First-principles data

| Crystal | Space group | System | Functional | Result | expt. |
|---|---|---|---|---|---|
| pyrite-type PtP₂ | - | - | DFT (PBEsol) | theoretical E_g (direct) 1.555 eV | - |
| HgZnO₂ | C2/c, no. 15 | -3% biaxial strain in the (001) plane | DFT (PBEsol) | theoretical E_g (direct) 0.889 eV | - |
| pyrite-type SnO₂ | Pa3̄, no. 205 | +0.75% shear strain between [110] and [001] | HISS | theoretical E_g (direct) 4.215 eV; strain energy 0.266 meV per atom; σ_shear 1.060 GPa | unstrained SnO2 (rutile, P42/mnm): band gap = 3.54 eV (298 K, direct) |
| stannite Cu2HgSiTe4 | I-42m | +3% biaxial strain in the (110) plane | HSE06 hybrid DFT | theoretical E_g (direct) 0.616 eV; strain energy 14.68 meV per atom; average of the two in-plane principal stresses (tension taken as positive) 2.669 GPa | - |
| CaB2GeO6 | R-3 | - | HISS | theoretical E_g (direct) 8.048 eV | - |
| GaAl2N3 | Immm | -0.75% biaxial strain in the (010) plane | r2SCAN meta-GGA | theoretical E_g (direct) 3.759 eV | GaAl2N3 (alloy, P63mc): band gap = 4.87 eV (film, optical transmittance and reflectance) |
| Zn₂HgSSe₂ | Imm2, no. 44 | - | DFT (PBEsol) | theoretical E_g (direct) 0.370 eV | - |
| AlGaIn₃N₅ | R3m, no. 160 | - | HSE06 hybrid DFT | theoretical E_g (direct) 1.186 eV; directional harmonic mean hole mass ⟨1/m_h*⟩⁻¹ 0.366 m_e | - |